Simulation summary

crystal  symmetry  measured  theory  volume [Å³ per atom]
Mg2Sc3Zr  P4/mmm  -  HSE06  24
monoclinic strontium titanium oxide  P21/m, No. 11  SrTiO3 (Pm-3m): volume 11.91 Å³/atom (diffraction)  r2SCAN  16
tetragonal Ti2Ag  I4/mmm, No. 139  -  PET-MAD-S 1.6 (machine-learned potential)  17
Cr2As  P4/nmm  volume 13.64 Å³/atom (diffraction)  PET-OMat-S (machine-learned potential)  13